BiCuOTe (P4/nmm, no. 129) (+0.5% biaxial strain in the (001) plane) was studied in DFT (PBE), where its cell length a equals 4.081 Å, its c-axis length equals 9.680 Å, its mass per unit volume equals 8.572 g/cm³, its mean nearest-neighbour distance equals 2.525 Å, its shortest Bi nearest-neighbour distance equals 2.378 Å and its distance from bismuth to the furthest atom in its first coordination sphere equals 2.378 Å. In the lab, unstrained BiCuOTe (P4/nmm) shows a = 4.039, c = 9.527 Å (293 K, neutron powder diffraction).

VPtTe4 (C2/m) (-0.75% uniaxial strain along [001]) was studied in PBE+D3(BJ), where its cell length a equals 13.09 Å, its cell length b equals 3.821 Å, its c-axis length equals 6.813 Å, its mass per unit volume equals 8.541 g/cm³, its mean nearest-neighbour distance equals 2.692 Å and its shortest Te nearest-neighbour distance equals 2.688 Å.

In$_{4}$Au (Ccce, no. 68) (+1% biaxial strain in the (010) plane) was studied in r2SCAN meta-GGA, where its cell length a equals 6.494 Å, its cell length b equals 11.91 Å, its c-axis length equals 6.491 Å, its mass per unit volume equals 8.680 g/cm³, its mean nearest-neighbour distance equals 2.867 Å and its shortest Au nearest-neighbour distance equals 2.867 Å.

Within DFT (PBE), Al$_{2}$Sc$_{2}$Y$_{3}$N$_{7}$ (R3m, no. 160) (-0.5% biaxial strain in the (0001) plane) is found to have a cell length a of 3.234 Å, a c-axis length of 55.28 Å, a mass per unit volume of 5.060 g/cm³, a mean nearest-neighbour distance of 2.259 Å, a shortest Y nearest-neighbour distance of 2.362 Å and a distance from yttrium to the furthest atom in its first coordination sphere of 2.374 Å.

Si$_{3}$CSn$_{2}$ (P3m1, no. 156) (+3% biaxial strain in the (0001) plane) was studied in r2SCAN meta-GGA, where its cell length a equals 3.995 Å, its c-axis length equals 9.540 Å, its mass per unit volume equals 4.203 g/cm³, its mean nearest-neighbour distance equals 2.233 Å, its shortest C nearest-neighbour distance equals 1.897 Å and its distance from carbon to the furthest atom in its first coordination sphere equals 1.897 Å.

AlAgPtRu$_{2}$ (I4mm, no. 107) (+4.5% uniaxial strain along [110]) was studied in DFT (PBEsol), where its cell length a equals 2.944 Å, its c-axis length equals 16.75 Å, its mass per unit volume equals 12.18 g/cm³, its mean nearest-neighbour distance equals 2.588 Å, its shortest Pt nearest-neighbour distance equals 2.678 Å and its distance from platinum to the furthest atom in its first coordination sphere equals 2.944 Å.

Al$_{2}$YLaO$_{6}$ (I$\bar{4}$2m, no. 121) was studied in DFT (PBEsol), where its cell length a equals 5.262 Å, its c-axis length equals 7.546 Å, its mass per unit volume equals 6.004 g/cm³, its mean nearest-neighbour distance equals 1.995 Å, its shortest Y nearest-neighbour distance equals 2.328 Å and its distance from yttrium to the furthest atom in its first coordination sphere equals 2.631 Å.

Within DFT (PBEsol), NbTaO$_{5}$ (Pmc2$_{1}$, no. 26) (-4.5% uniaxial strain along [100]) is found to have a cell length a of 3.615 Å, a cell length b of 7.373 Å, a c-axis length of 6.287 Å, a mass per unit volume of 7.014 g/cm³, a mean nearest-neighbour distance of 1.908 Å and a shortest O nearest-neighbour distance of 1.885 Å.